stannite-type CZGeSe | LDA | V/N 20.9 A^3/atom [measured: volume = 21.73 Å³/atom (diffraction)]
CsK3AuCl3 in Pm-3m, -3% biaxial strain in the (111) plane | SCAN+rVV10 | V/N 34.3 A^3/atom
diyttrium trisulfide in Fddd | GGA-PBEsol | V/N 25.1 A^3/atom [measured: Y2S3 (P21/m): volume = 23.57 Å³/atom (293 K, diffraction)]
r-boron nitride in R3m, +1% [11-20] uniaxial strain | LDA | V/N 8.7 A^3/atom [measured: unstrained BN (F-43m): volume = 5.91 Å³/atom (diffraction)]
ZrNi<sub>2</sub>Sn intermetallic in P6<sub>3</sub>/mmc | MACE-MPA-0 (machine-learned potential) | V/N 16.1 A^3/atom [measured: ZrNi2Sn (Fm-3m): volume = 15.45 Å³/atom (diffraction)]
gallium aluminum phosphide GaAlP<sub>2</sub> in R3m | PBEsol+D3(BJ) | V/N 20.1 A^3/atom
zirconium magnesium silicide ZrMgSi in P-6m2 | AM05 (remark: doubtful: it relaxed to a cell whose proportions differ from the given one's by over 8%) | V/N 18.0 A^3/atom
lutetium palladium germanide Lu<sub>2</sub>Pd<sub>2</sub>Ge in Immm | r²SCAN | V/N 19.5 A^3/atom
CdGePBi in I2<sub>1</sub>2<sub>1</sub>2<sub>1</sub> | HSE | V/N 27.9 A^3/atom
tungstenite (tungsten(IV) sulfide) in P6<sub>3</sub>/mmc | GFN1-xTB (tight binding) (remark: doubtful: it relaxed to a cell whose proportions differ from the given one's by over 8%) | V/N 17.1 A^3/atom [measured: volume = 17.68 Å³/atom (diffraction)]
BaSrCoPdN in Imma | GGA-PBEsol | V/N 20.8 A^3/atom
Zr3N4 in R-3m, -0.8% biaxial strain in the (0001) plane | GGA-PBEsol | V/N 11.9 A^3/atom [measured: unstrained Zr3N4 (I-43d): volume = 10.94 Å³/atom (diffraction)]
K2Li2ZrTe4 in C222 | r2SCAN+D3(BJ)-ATM | V/N 33.7 A^3/atom
tantalum(III) nitride in I4<sub>1</sub>md, ε<sub>biax</sub> = +0.8% in the (001) plane | SevenNet-l3i5 (machine-learned potential) | V/N 11.1 A^3/atom [measured: unstrained TaN (P6/mmm): volume = 11.31 Å³/atom (diffraction)]
Ni<sub>4</sub>Mg<sub>3</sub>In<sub>5</sub> intermetallic in P-43m | r2SCAN+rVV10 | V/N 18.9 A^3/atom
Ga3AlAs2Sb2 in Pmm2 | PET-OMAD-S (machine-learned potential) | V/N 25.6 A^3/atom
magnesium yttrium telluride MgY<sub>2</sub>Te<sub>4</sub> in R-3m | HSE06+D3 | V/N 32.1 A^3/atom
YGaO3 in R-3c | HSE | V/N 10.9 A^3/atom
Ca<sub>4</sub>AsSbO in I4mm | AM05 | V/N 23.9 A^3/atom
ThCr2Si2-type LaCo<sub>2</sub>Si<sub>2</sub> in I4/mmm | SevenNet-0 (machine-learned potential) | V/N 16.2 A^3/atom [measured: volume = 16.27 Å³/atom (diffraction)]
TaMo<sub>2</sub> intermetallic in P4/nmm | PET-MAD-S 1.6 (machine-learned potential) | V/N 16.5 A^3/atom
lead germanide PbGe in P6<sub>3</sub>mc | r2SCAN+SOC | V/N 31.7 A^3/atom
tantalum tungsten molybdenum nitride TaWMo<sub>2</sub>N<sub>4</sub> in P-3m1 | r²SCAN | V/N 10.2 A^3/atom
barium zinc gallium germanide BaZn<sub>2</sub>GaGe in I-4m2 | MS-PBEl | V/N 22.1 A^3/atom